[HISS] α-titanium(10-11) surface in P63/mmc, 19.8 Å thick: work function = 3.66 eV; vs measured: Ti (P63/mmc): work function = 4.33 eV
[rVV10] Hf2TiSe4Te2 in Cm, nanosheet, 2 ML (remark: doubtful): work function = 5.15 eV
[r2SCAN+D3(BJ)] ZrNbO4(001) surface in C2/m, 12.8 Å thick (remark: doubtful: a missing or small moment may come from starting with too little spin, or none): work function = 2.32 eV
[DFT (r2SCAN)] NbPd3Zn2(110) surface in P4/mmm, 4.0 Å thick: work function = 4.44 eV